intermetallic Rh3Zn (space group P4/mmm), on the lattice of Cu3Zn; LDA; near-Fermi-level density of states (DOS, window half-width ≈ 0.2 eV) 0.938 states/eV per atom; average Fermi velocity 3.786 10⁵ m/s
Rh5Zn (space group P4/mmm), +1.6% biaxial strain in the (001) plane; PBEsol; wavenumber of the lowest-lying optical phonon at the Brillouin zone centre (negative if imaginary) 93.82 cm⁻¹
Cd2HgZnS4 (space group P3m1); rMS-RPBEl; mh* (harmonic average over directions) 0.317 m_0
La2Sc2Sn2N (lanthanum scandium tin nitride) (space group I4/mmm); r2SCAN; mass per unit volume 5.962 g/cc; average nearest-neighbor distance 2.637 angstrom; unit-cell parameter a 4.558 angstrom; lattice parameter c 16.60 angstrom; avg. NN distance at the Sn site (9 neighbors) 3.225 angstrom
Pd4Ga (space group Cmmm); PBEsol; formation energy from the elements -0.29 eV atom⁻¹
RuO2 (ruthenium oxide) (space group P42/mnm); revTPSS; near-Fermi-level density of states (DOS, window half-width ≈ 0.2 eV) 0.548 states/eV per atom
intermetallic LaCuAuAg (space group R3m); PBEsol (remark: without LO-TO splitting); ω_max(Γ) 174 cm⁻¹
NaY2AgSe4 (sodium yttrium silver selenide) (space group P2/m); PET-OMAD-S+D3(BJ) (machine-learned potential); average volume per atom 22.8 Å³/atom
intermetallic V2W (space group P-3m1); PBEsol+DMFT; computed bandgap 0.00 eV
CaBi2SnO6 (calcium bismuth tin oxide) (space group R3), +1% uniaxial strain along [11-20]; AM05; computed minimum direct band gap 3.191 eV
MgCd4Te2S3 (space group Cm); PET-OMat-S (machine-learned potential); polycrystalline shear modulus in the Voigt-Reuss-Hill approximation 15.86 GPa; modulus of elasticity (Hill average) 42.46 GPa; maximum zone-centre vibrational frequency of the computational cell 326.0 cm⁻¹; mixing energy relative to MgCd4Te5 and MgCd4S5 in the Imm2 structure 32.61 meV atom⁻¹; ν_VRH 0.339; polycrystalline longitudinal elastic wave velocity vl 3.731 km/s
ordered NbW0.5Mo0.5 (space group P4/mmm); PBEsol; wavenumber of the lowest-lying optical phonon at the Brillouin zone centre (negative if imaginary) 129.7 cm⁻¹; phonon-limited basal-plane resistivity at room temperature 4.351 μΩ cm; phonon resistivity ρph parallel to c at room temperature 4.522 μΩ cm; electron-phonon interaction constant lambda 0.283; mean free path le of conduction electrons at room temperature 16.18 nm
In2SnTe (indium tin telluride) (space group I-42d); TPSSh; computed bandgap 0.22 eV
open-framework Si (Si24), -0.8% uniaxial strain along [010]; HSE06; average volume per atom 21.5 Å³/atom; vs measured: unstrained Si (Fd-3m): volume 20.02 Å³/atom (298 K, diffraction)
Ge3N4 (space group P31c), +1.2% biaxial strain in the (11-20) plane; LDA (remark: doubtful: the cell isn't fully relaxed); average volume per atom 12.2 Å³/atom
intermetallic IrCu3Al2 (space group Cmmm); r2SCAN; average volume per atom 12.9 Å³/atom
HgZn3S2Se2 (space group Pmm2); LDA; average volume per atom 21.6 Å³/atom
LaSrMgIn (space group F-43m); optB86b-vdW; near-Fermi-level density of states (DOS, window half-width ≈ 0.2 eV) 0.701 states/eV per atom; average Fermi velocity 3.115 10⁵ m/s
orthorhombic ZnGeN2 (space group Pna21); r2SCAN; mass per unit volume 6.074 g/cc; average nearest-neighbor distance 1.898 angstrom; unit-cell parameter a 5.447 angstrom; b lattice parameter 6.425 angstrom; lattice parameter c 5.188 angstrom; mean interatomic distance between germanium and its 4 nearest neighbouring atoms 1.861 angstrom; vs measured: a = 5.467, b = 6.446, c = 5.191 Å (powder XRD, on the paper's own axes)
SnC (space group P42/mnm), +0.5% uniaxial strain along [001]; PBEsol (remark: without LO-TO splitting); ω_max(Γ) 679 cm⁻¹
VCuGa2 (space group P4/mmm); PBEsol; near-Fermi-level density of states (DOS, window half-width ≈ 0.2 eV) 0.352 states/eV per atom; average Fermi velocity 4.218 10⁵ m/s; polycrystalline shear modulus in the Voigt-Reuss-Hill approximation 81.62 GPa; modulus of elasticity (Hill average) 207.6 GPa; elastic stiffness c11 245.2 GPa; elastic stiffness c12 100.5 GPa
ordered K0.5Rb0.5HF2 (space group I422); r2SCAN; εs 6.7
CaIn2Te4 (calcium indium telluride) (space group Cccm); LAK (remark: doubtful: it includes the strain energy of another functional's geometry); formation energy from the elements -0.77 eV atom⁻¹
intermetallic Ag5AuCu2 (space group I4/mmm); MACE-MPA-0 (machine-learned potential) (remark: without LO-TO splitting); ω_max(Γ) 186 cm⁻¹